{"formula": "BaZn3O4", "sg": "Cmc2_1", "xc": "DFT (r2SCAN)", "remark": "without LO-TO splitting", "highest zone-center phonon [cm-1]": 646}
{"formula": "GeAsTe3", "sg": "P2_1/m", "xc": "DFT (r2SCAN)", "resistivity at 300 K of a square wire 8 nm wide in r2SCAN [μΩ cm]": 84.4}
{"formula": "CrB-type WB", "experiment": "Young's modulus 608 GPa (β, orthorhombic Bf CrB-type)", "xc": "DFT (r2SCAN)", "shear modulus [GPa]": 209, "Young's modulus [GPa]": 525}
{"formula": "KMoSbO5", "sg": "P2_1/c", "case": "(1 1 0) surface", "xc": "r2SCAN+rVV10", "surface energy [J/m2]": 0.5}
{"formula": "NaSr2SbO", "sg": "P4/mmm", "xc": "hybrid DFT (HSE06)", "calculated band gap [eV]": 1.0}
{"formula": "Fe3Ni2", "sg": "I4/mmm", "experiment": "Fe0.6Ni0.4 (alloy, Fm-3m): saturation moment per atom 1.8 μB (experimental value quoted from Swartzendruber et al.)", "xc": "DFT (r2SCAN)", "magnetic moment [μB/atom]": 2.0}
{"formula": "TlBiNiMnO6", "sg": "Pc", "xc": "HSE06, on the structure from r2SCAN+U, of the electrons alone, at long wavelengths", "refractive index in HSE06": 2.687, "birefringence in HSE06": 0.057}
{"formula": "L12-ordered CoPd3", "xc": "DFT (PBEsol)", "phonon-limited resistivity at 300 K along the best direction [μΩ cm]": 4.04, "mean spin polarisation of a current that phonons alone scatter [%]": 77, "size of the mean spin polarisation of a current that phonons alone scatter [%]": 77, "largest spin polarisation along any direction of a current that phonons alone scatter [%]": 77}